First-principles data

Crystal, Symmetry, System, Functional, Volume per atom [Å^3/atom], measured
ordered Cd0.5Zn0.5Te, "R3m, rhombohedral", under biaxial strain of -2% in the (0001) plane, PET-OMat-S (machine-learned potential), 32.0, -
W5GeSi2, "Ima2, orthorhombic", under biaxial strain of +2.4% in the (100) plane, PBEsol, 14.9, -
ordered IrCl0.5Br2.5, "Amm2, orthorhombic", -, PBE+D3(BJ), 27.4, -
Sb2S3, C2/m, -, LDA, 22.9, "Sb2S3 (Pnma): volume = 24.38 Å³/atom (293 K, diffraction)"
Sr2ZrSnO6, "Amm2, orthorhombic", -, MACE-MPA-0 (machine-learned potential), 14.3, -
LiMoP2O8, "P21/c, monoclinic", -, PBE, 12.5, -
CoWP, Pnma, -, PW91, 12.3, -
CdSiN2, "R3m, rhombohedral", under biaxial strain of +0.5% in the (0001) plane, PET-MAD-S 1.6 (machine-learned potential), 12.2, -
Ta5NbN3, Cm, +1% biaxial strain in the (001) plane, PBE, 13.6, -
GeSi9, I-4, -1.6% biaxial strain in the (001) plane, Tersoff (force field), 20.0, -
Cs4Sb3Br3, "Cm, monoclinic", -, PBE, 48.5, -
ordered Ta0.25Nb0.75As0.5P0.5, "Cm, monoclinic", -, PBEsol, 16.3, -